Computed values

We ran r²SCAN+rVV10 on Bi₂ZrO₅ (space group P2₁/c, #14) and found that its density ρ is 8.90 g/cc, its E_compound − E_competing phases is 40 meV/atom and its atomisation energy per atom is 5.39 eV per atom. When Ba₃Pb₂(BO₃)₃Cl (space group C222₁, #20) is calculated with r²SCAN, the theoretical band gap Eg is 3.85 eV. We ran r²SCAN+U on mullite-type Bi₂Fe₄O₉ and found that its energy gain of the lowest magnetic state found (collinear or noncollinear) over the trial's own order is 5.5 meV per magnetic atom, its energy gain of noncollinear order at fixed geometry is 6.4 meV per magnetic atom, its energy gain of noncollinear order over the lowest collinear state is 5.5 meV per magnetic atom, its E(lowest coplanar or collinear) − E(noncoplanar) is 0.0 meV per magnetic atom, its net magnetization after relaxing the spin orientations is 0.00 T and its net magnetisation per magnetic atom with non-collinear spins allowed is 0.00 μB. When Fe₂Ru₃RhSn₂ (space group Pn3̄m, #224) is calculated with r²SCAN, the theoretical band gap Eg is 0.00 eV. We ran HSE on (NH₄)₄P₄O₁₂ (space group Cmce, #64) and found that its theoretical band gap Eg is 7.27 eV. When Ta2O5 (space group I41/amd) is calculated with r²SCAN+rVV10, the V/N is 13.7 Å³/atom. In the lab, Ta2O5 (Pmmm) shows a volume of 12.73 Å³/atom (diffraction). We ran r²SCAN+rVV10 on ZrTaV₂Se₆ (space group P1̄, #2) and found that its maximum local moment m_max is 1.97 μB, its saturation magnetization is 0.00 T, its magnitude of the spin polarisation P at the Fermi energy is 0.00 % and its lowest energy among non-FM spin configurations, referenced to FM is -21 meV per magnetic atom. When ZrNb₃Cr₂Mn₆ (space group Cm, #8) is calculated with r²SCAN, the density ρ is 7.35 g/cc, the E_compound − E_competing phases is 12 meV/atom, the atomisation energy per atom is 4.33 eV per atom and the electronic density of states at the Fermi level N(EF) is 0.67 per eV per atom.